Computed values

Re$_{3}$Co (space group P6$_{3}$/mmc) | r2SCAN meta-GGA | largest atomic moment 0.83 μB | magnetisation 0.14 T | size of the spin polarisation at Fermi level 41 % | lead of parallel spins over the best other order 11 meV per magnetic atom
ZrTi2Bi (space group Cmcm) | r2SCAN meta-GGA | largest atomic moment 0.70 μB | magnetisation 0.00 T | size of the spin polarisation at Fermi level 0.00 % | lead of parallel spins over the best other order -25 meV per magnetic atom
MgTi$_{4}$N$_{2}$ (space group Cmcm) | r2SCAN meta-GGA (remark: the magnetic order is undecided) | largest atomic moment 0.25 μB | magnetisation 0.00 T | size of the spin polarisation at Fermi level 0.00 % | lead of parallel spins over the best other order -4 meV per magnetic atom
Cu$_{2}$MnTe$_{2}$ (space group F$\bar{4}$3m) | r2SCAN meta-GGA | largest atomic moment 4.25 μB | magnetisation 0.00 T | lead of parallel spins over the best other order -41 meV per magnetic atom
pyrochlore Nd$_{2}$Ru$_{2}$O$_{7}$ | r2SCAN meta-GGA (remark: 4f moments left out; the magnetic order is undecided) | largest atomic moment 1.18 μB | magnetisation 0.00 T [measured: ordered moment = 1.54 μB (for Nd, at 0.4 K, by neutron diffraction, on a powder)]
Mg$_{3}$InV$_{16}$O$_{36}$ (space group P1) | HSE06 hybrid DFT (remark: the magnetic order is undecided) | largest atomic moment 1.31 μB | magnetisation 0.05 T | lead of parallel spins over the best other order -7 meV per magnetic atom
Rb$_{2}$TaNiS$_{4}$ (space group C2/c) | r2SCAN+rVV10 (remark: the magnetic order is undecided) | largest atomic moment 0.84 μB | magnetisation 0.05 T | lead of parallel spins over the best other order 0.0 meV per magnetic atom
GeIr$_{2}$O$_{6}$ (space group C2/m) | r2SCAN+rVV10 | largest atomic moment 0.47 μB | magnetisation 0.00 T | lead of parallel spins over the best other order -11 meV per magnetic atom
V$_{4}$As$_{3}$ (space group C2/m) | r2SCAN meta-GGA | largest atomic moment 1.68 μB | magnetisation 0.00 T | size of the spin polarisation at Fermi level 0.00 %
Mn$_{3}$Ga$_{2}$Si$_{3}$O$_{12}$ (space group Ia$\bar{3}$d) | r2SCAN+U (remark: the magnetic order is undecided) | largest atomic moment 4.38 μB | magnetisation 0.00 T | lead of parallel spins over the best other order -3 meV per magnetic atom
L12 La3In (space group Pm-3m) | r2SCAN+rVV10 (remark: the magnetic order is undecided) | largest atomic moment 0.14 μB | magnetisation 0.06 T | size of the spin polarisation at Fermi level 15 % | lead of parallel spins over the best other order 1 meV per magnetic atom
CrHf$_{15}$O$_{32}$ (space group P1) | r2SCAN meta-GGA (remark: the magnetic order is undecided) | largest atomic moment 1.67 μB | magnetisation 0.04 T | lead of parallel spins over the best other order 0.0 meV per magnetic atom